DFT results

Compound; Space group; System; measured; Functional; Remark; Result
tungsten nickel germanide WNiGe; #129; -; -; RPBE; doubtful: it includes the strain energy of another functional's geometry; ΔHf 0.06 eV/atom
CuAu-I-type GaSb0.5As0.5; -; [110]–[001] shear strain: +2.25%; -; DFT-PBE; -; min. optical phonon freq. at Γ (imag. as negative) 59.87 1/cm
ilmenite TiFeO3; R-3; +2% uniaxial strain along [0001]; unstrained TiFeO3 (ilmenite, R-3): a = 5.08, c = 14.13 Å, density = 4.7 g/cm³ (specific gravity); DFT-PBEsol; -; "a 4.997 angstrom; c-axis length 14.14 angstrom; crystallographic density Dx 4.941 g/cm³; average nearest-neighbor distance ⟨dNN⟩ 1.922 angstrom; min. O–1NN distance 1.893 angstrom; maximum distance from O to its first-shell neighbors 2.130 angstrom"
YLuSi2O7; C2; +1.6% uniaxial strain along [001]; -; TPSS; -; me* 0.47 m0
Sr2HfSnO6; P4/mmm; -; -; B3LYP; -; theoretical band gap 5.74 eV
hafnium titanium niobium oxide Hf2TiNbO8; #8; -; -; PW91; -; average volume per atom 14.0 Å³ per atom
CrTaC2; R-3m; no spin; -; DFT-PBE; doubtful; N(E) within ~0.4 eV of EF 0.768 states/eV per atom
antifluorite dirubidium sulfide; #225; -; -; DFT-PBE; -; "min. optical phonon freq. at Γ (imag. as negative) 79.23 1/cm; average ε∞ 3.183"
MoN (molybdenum mononitride); #194; -; MoN (P63mc): volume = 10.01 Å³/atom (diffraction); DFT-PBE; -; average volume per atom 10.1 Å³ per atom
WS2 (tungsten(IV) sulfide); -; ultrathin sheet, under an in-plane biaxial strain of -2%; -; GFN1-xTB (tight binding); -; theoretical Eg^dir 2.537 eV
B3As2Sb; #156; -1.6% uniaxial deformation along [0001]; -; DFT-PBEsol; -; low-frequency dielectric constant 10.8
beryllium cadmium zinc selenide BeCd2ZnSe4; #6; -0.75% isotropic strain within the (100) plane; -; DFT-PBE; -; average volume per atom 24.5 Å³ per atom
FeI2 (iron diiodide); -; ultrathin sheet, under an in-plane biaxial strain of +1.2%; -; DFT-PBE; -; theoretical band gap 0.00 eV
ordered Zr0.4Ti0.6N; #166; +3% isotropic strain within the (0001) plane; -; DFT-PBEsol; -; "N(E) within ~0.2 eV of EF 0.388 states/eV per atom; elastic strain energy 25.79 meV per atom; direction-averaged in-plane stress σip (positive for tension) 13.22 GPa"
MgCdSSe; P3m1; +2.4% biaxial strain in the (10-10) plane, other dimensions held; -; HSE06@PBE; -; theoretical band gap 1.97 eV
CuCo6 intermetallic; #63; -; -; DFT-PBEsol; -; ΔHf 0.26 eV/atom
NaMgBO3; #15; -; -; DFT-r2SCAN; -; theoretical Eg^dir 4.655 eV
SrCuSb; P63/mmc; -; -; MACE-MPA-0 (machine-learned potential); without LO-TO splitting; maximum zone-center phonon frequency (no LO-TO splitting) 162 1/cm
calcium zinc arsenide Ca3Zn4As4; #71; at a pressure of 10 GPa; -; DFT-PBEsol; -; N(E) within ~0.4 eV of EF 0.170 states/eV per atom
ordered WSe1.5S0.5; -; ultrathin sheet, under an in-plane biaxial strain of +2%; -; PW91; doubtful; E_vac − E_CBM 3.88 eV
ordered Sn0.5Ge0.5Se0.5Te0.5; #99; -; -; DFT-HSE06; doubtful: the step to a band edge, which was taken from another method's bands, may not hold here; theoretical band gap 0.28 eV
LaTe2I2; -; ultrathin sheet, using the HfTe2I2 cell parameters; -; HSE06@PBE; -; theoretical Eg^dir 1.055 eV
W5Co; Cmmm; at 5 GPa; -; WC; -; magnetic moment per atom 0.26 μB per atom
Ga4PAs3; P3m1; at 6 GPa; -; DFT-PBE; -; harmonic average of the effective mass of holes over crystal directions 0.158 m0
calcium manganese telluride CaMnTe2; #12; -; -; DFT-PBE; -; average volume per atom 28.5 Å³ per atom
ordered Ti0.5Zr0.5O2; #31; -; ZrTiO4 (Pbcn): formation enthalpy = -2024.1 kJ/mol (298 K); DFT-PBEsol; -; ΔHf -3.28 eV/atom
ordered Hf0.5Zr0.5Ge; #123; -; -; LAK; -; ΔHf -0.62 eV/atom
hcp elemental tantalum; #194; -; -; MACE-MPA-0 (machine-learned potential); without LO-TO splitting; maximum zone-center phonon frequency (no LO-TO splitting) 122 1/cm
palladium nickel silicide PdNi4Si10; #71; -; -; DFT-PBE; -; ΔHf -0.31 eV/atom
Pb7S6Se; R3m; -; -; MS2; -; me* 0.52 m0
L10 FePt; P4/mmm; -; ordered moment = 2.8 μB (for Fe, by neutron diffraction, on a bulk sample); DFT (LDA); -; "N(E) within ~0.2 eV of EF 0.716 states/eV per atom; avg. Fermi velocity vF 4.731 10⁵ m/s; spin polarization near EF -34.68 %; highest spin moment of any atom 2.854 μB"
InPb intermetallic; #221; -; -; PET-OMat-S (machine-learned potential); -; bulk elastic modulus 36 GPa